First-principles data

[DFT-LDA] NbWS3Se (space group P3m1, trigonal) (remark: doubtful): N(E) within ~0.4 eV of EF = 0.387 states/eV per atom
[LAK] Ag2Cu2Al (space group I4mm, tetragonal), neutral Ag vacancy (next to 8 Ag and 5 Cu), 25-atom cell: N(E) within ~0.4 eV of EF = 0.259 states/eV per atom
[r2SCAN+rVV10] CaMnSi (space group P4/nmm, tetragonal): N(E) within ~0.4 eV of EF = 0.660 states/eV per atom, spin polarization near the Fermi level = -27.58 %, highest spin magnetic moment among all atomic sites = 2.620 μ_B; vs expt.: ordered moment = 3.27 μB (powder, for Mn, neutron diffraction)
[r2SCAN+SOC] LiAu2 (space group P-3m1, trigonal), neutral Au vacancy, under +1.2% of biaxial strain in the (0001) plane ({111} on the underlying cubic axes), 27-atom cell (remark: doubtful): N(E) within ~0.4 eV of EF = 0.227 states/eV per atom
[r²SCAN] Zr2SSeTe2 (space group P3m1, trigonal), As substituting for Te (site 1 of 2), 1 in 8: N(E) within ~0.4 eV of EF = 0.269 states/eV per atom
[GGA-PBE] WCrB8 (space group C2/m, monoclinic), C substituting for B (site 2 of 4), 12.5% C: N(E) within ~0.4 eV of EF = 0.198 states/eV per atom
[RPBE] AgAlTe2 (space group R-3m), neutral Li interstitial, 28-atom cell (remark: doubtful): N(E) within ~0.4 eV of EF = 0.229 states/eV per atom
[GGA-PBEsol] TaNbMo4P6 (space group Cm, monoclinic), As substituting for P (site 2 of 3), 1 in 12: N(E) within ~0.4 eV of EF = 0.430 states/eV per atom
[GGA-PBEsol] Fe2AsCl (space group P4mm, tetragonal), S substituting for Cl, 25% S: N(E) within ~0.4 eV of EF = 0.617 states/eV per atom, spin polarization near the Fermi level = -10.73 %, net μ_spin per cell = 15.97 μ_B, highest spin magnetic moment among all atomic sites = 2.197 μ_B
[GGA-PBE] GeSi5C5Sn (space group P3m1): N(E) within ~0.4 eV of EF = 0.122 states/eV per atom
[GGA-PBEsol] MoRu (space group P-6m2, hexagonal), neutral Ru antisite on the Mo site, under +1.6% of biaxial strain in the (0001) plane, 36-atom cell: N(E) within ~0.4 eV of EF = 0.984 states/eV per atom
[r²SCAN] TaNbAl6 (space group Cmmm, orthorhombic), Hf substituting for Nb, under -0.75% of biaxial strain in the (010) plane ({001} on the underlying tetragonal axes), 1 in 4: N(E) within ~0.4 eV of EF = 0.174 states/eV per atom
[GGA-PBE] Hf2Ta3Nb3C8 (space group P1, triclinic), neutral C vacancy (site 5 of 8), 32-atom cell: N(E) within ~0.4 eV of EF = 0.317 states/eV per atom
[vdW-DF-cx] Hf3Zr2C5 (space group R-3m), Sc substituting for Zr, 16.7% Sc: N(E) within ~0.4 eV of EF = 0.164 states/eV per atom
[PBE+D3(BJ)] Al (space group Fm-3m), neutral O interstitial, 27-atom cell: N(E) within ~0.4 eV of EF = 0.387 states/eV per atom
[DFT-LDA] Ti2C (space group Fd-3m), neutral C vacancy, 24-atom cell: N(E) within ~0.4 eV of EF = 0.728 states/eV per atom
[revTPSS] TaMoS3Se (space group P3m1), neutral S-on-Ta antisite, 24-atom cell: N(E) within ~0.4 eV of EF = 0.152 states/eV per atom
[revTPSS] AlB2-type MnB2, neutral Mn vacancy, 24-atom cell: N(E) within ~0.4 eV of EF = 0.283 states/eV per atom, spin polarization near the Fermi level = 18.58 %, net μ_spin per cell = 3.751 μ_B, highest spin magnetic moment among all atomic sites = 2.567 μ_B
[GGA-PBEsol] ScTi3N4 (space group Pm-3m, cubic): N(E) within ~0.4 eV of EF = 0.367 states/eV per atom, mixing enthalpy with respect to Fm-3m TiN and Fm-3m ScN = 28.40 meV/atom
[rVV10] orthorhombic PdS2 (space group Pbca), Br substituting for S, 1 in 16: N(E) within ~0.4 eV of EF = 0.256 states/eV per atom
[DFT-LDA] Ti2CuAl3 (space group Cm, monoclinic): N(E) within ~0.4 eV of EF = 0.725 states/eV per atom
[WC] HfZrC2 (space group R-3m, rhombohedral) (remark: doubtful): N(E) within ~0.4 eV of EF = 0.144 states/eV per atom
[WC] Ti3W2Al11 (space group P4mm, tetragonal): N(E) within ~0.4 eV of EF = 0.414 states/eV per atom
[GGA-PBE] rutile VO2 (space group P4_2/mnm, tetragonal): N(E) within ~0.4 eV of EF = 0.531 states/eV per atom, spin polarization near the Fermi level = 93.48 %, highest spin magnetic moment among all atomic sites = 1.202 μ_B
[vdW-DF-cx] PtSeS (space group P3m1), neutral O interstitial, 36-atom cell: N(E) within ~0.4 eV of EF = 0.150 states/eV per atom
[revPBE] NaCuAs (space group P6_3/mmc, hexagonal), Zr substituting for Na, 1 in 8 (remark: doubtful): N(E) within ~0.4 eV of EF = 0.422 states/eV per atom
[r2SCAN+rVV10] CSi4 (space group C2/m, monoclinic): N(E) within ~0.4 eV of EF = 0.075 states/eV per atom
[GGA-PBEsol] PtPd3Ge2Si2 (space group Pm, monoclinic): N(E) within ~0.4 eV of EF = 0.266 states/eV per atom
[GGA-PBE] PtCdGa (space group F-43m, cubic): N(E) within ~0.4 eV of EF = 0.412 states/eV per atom
[optB88-vdW] hcp Li (space group P6_3/mmc, hexagonal), neutral native Li interstitial, 48-atom cell: N(E) within ~0.4 eV of EF = 0.432 states/eV per atom
[GGA-PBEsol] B2 AlPd (space group Pm-3m, cubic), Mg substituting for Al, 1 in 16: N(E) within ~0.4 eV of EF = 0.315 states/eV per atom
[GGA-PBEsol] Hf4CN3 (space group R-3m, rhombohedral), neutral N vacancy (site 1 of 2), 32-atom cell: N(E) within ~0.4 eV of EF = 0.250 states/eV per atom